First-principles data

Calculations on CaHBr (space group P4/nmm) with r²SCAN+D4 (remark: doubtful: it includes the strain energy of another functional's geometry) yield an enthalpy of formation of -1.63 eV per atom.

With DFT (PBEsol), we obtain for W replacing Mo (W_Mo) in MoRu7 (space group Cmm2, No. 35) (substitution level 1/4) an average DOS within approximately ±0.4 eV of the Fermi level of 0.806 states/eV per atom.

Calculations on the (10-10) surface of wurtzite ZnS (space group P63mc) (13.0 Å film) with DFT (LDA) yield a surface energy γ of 0.60 J/m2.

With hybrid DFT (HSE06), we obtain for the (001) surface of HfTiO4 (space group P2/c) (5.0 Å film) a calculated smallest direct gap of 4.440 eV.

With SevenNet-0 (machine-learned potential), we obtain for the neutral B interstitial (B_i) in 2H-CrSe2 (24-atom supercell at +1% equibiaxial strain parallel to (0001), Se-rich growth conditions) (remark: doubtful: it includes the strain energy of another functional's geometry) an E_f of 1.39 eV.

Calculations on WMo3Te7S (space group Pm, No. 6) with DFT (LDA) yield an average DOS within approximately ±0.4 eV of the Fermi level of 0.352 states/eV per atom.

Calculations on the (110) surface of HfTiN2 (space group P4/mmm) (4.3 Å film) with DFT (LDA) yield an average DOS within approximately ±0.2 eV of the Fermi level of 0.517 states/eV per atom.

With optB88-vdW, we obtain for Zr substituting for Hf (6-fold site) in Hf3Si2 (space group P4/mbm) (16.7% Zr) an average DOS within approximately ±0.4 eV of the Fermi level of 0.689 states/eV per atom.

With DFT (PBEsol), we obtain for ZrTi3O8 (space group I-42m, No. 121) (remark: doubtful: it includes the strain energy of another functional's geometry) an enthalpy of formation of -3.17 eV per atom.

With DFT (PBE), we obtain for InAl2PAs2 (space group Imm2, No. 44) a calculated energy band gap of 1.12 eV.

With SevenNet-l3i5 (machine-learned potential), we obtain for the (100) surface of Rb2PdTe2 (space group Immm) (7.9 Å film) a surface energy γ of 0.34 J/m2.

With DFT (PBEsol), we obtain for a (001)-oriented surface of alpha-WSi2 (d_slab = 3.9 Å) a work function φ of 4.56 eV. As measured, WSi2 (I4/mmm) has a work function of 4.7 eV (300 K).

With DFT (LDA), we obtain for the (11-20) surface of Cd2SeTe (space group P3m1) (4.4 Å film) a valence band maximum below the vacuum level of 5.84 eV.

With rSCAN, we obtain for a (010)-oriented surface of Ge5S2Te3 (space group Cm, No. 8) (d_slab = 8.0 Å) a calculated energy band gap of 0.88 eV.

With DFT (r2SCAN), we obtain for Cd replacing Al (Cd_Al) (site 2 of 3) in GaAlN2 (space group Cm, No. 8) (substitution level 1/9) a substitutional energy of 6.09 eV.

Calculations on a (11-20)-oriented surface of KTiSe2 (space group R3m, No. 160) (d_slab = 7.5 Å) with hybrid DFT (HSE06) yield a maximum local spin moment of 1.184 μB.

Calculations on the (11-20) surface of Ga2Al2C3 (space group R-3m) (6.7 Å film) with DFT (PBE) yield a calculated energy band gap of 1.14 eV.

Calculations on Bi substituting for Hf (4-fold site) in Hf3N4 (space group I41/amd) (1 in 12) with DFT (PBEsol) (remark: doubtful) yield a net spin magnetic moment per cell of 0.102 μB and a maximum local spin moment of 0.011 μB.

Calculations on a (100)-oriented surface of Zn4Se2TeS (space group I-42m, No. 121) (d_slab = 5.7 Å) with DFT (PBEsol) yield a surface energy γ of 0.34 J/m2.

Calculations on W2SeTe3 (space group Pm) with r²SCAN+D3(BJ) yield an average DOS within approximately ±0.4 eV of the Fermi level of 0.226 states/eV per atom.

Calculations on Al12Sb3PAs8 (space group Cm, No. 8) with HSE03 yield a calculated energy band gap of 1.82 eV.

With DFT (PBE), we obtain for a neutral lattice vacancy (V_Zn) in hcp Zn (36-atom cell, μi = μi(pure element)) (remark: doubtful: the k-mesh, or the interpolation on it, may be too coarse) an E_f of 0.69 eV. In experiments on Zn (hcp, P63/mmc), the vacancy formation energy is 0.53 eV.

With DFT (PBEsol), we obtain for Sc3AlO6 (space group R3) a polycrystalline shear wave velocity of 4.799 km s⁻¹ and a ΘD (elastic) of 723.9 K.

With DFT (PBEsol), we obtain for Si-III a mean atomic volume of 18.1 Å³ per atom. As measured, it has a volume of 18.26 Å³/atom (diffraction).